At the r2SCAN meta-GGA level, Ga2SbAs [I-42d] shows a high-frequency dielectric constant ε_∞ (r2SCAN) of 13.50.
According to r2SCAN meta-GGA, Mg1 O3 Si1 [Cmme, orthorhombic] has a high-frequency dielectric constant ε_∞ (r2SCAN) of 2.29. In experiments on Mg1 O3 Si1 (Pbca), the electronic permittivity is 2.69 (along b, 60 K, polarised infrared reflectance).
According to r2SCAN meta-GGA, orthorhombic GeS2 [Fdd2, orthorhombic] has a high-frequency dielectric constant ε_∞ (r2SCAN) of 4.84.
At the r2SCAN meta-GGA level, niningerite (MgS) shows a high-frequency dielectric constant ε_∞ (r2SCAN) of 4.90. Experiment gives it an electronic permittivity of 5.11 (rock-salt).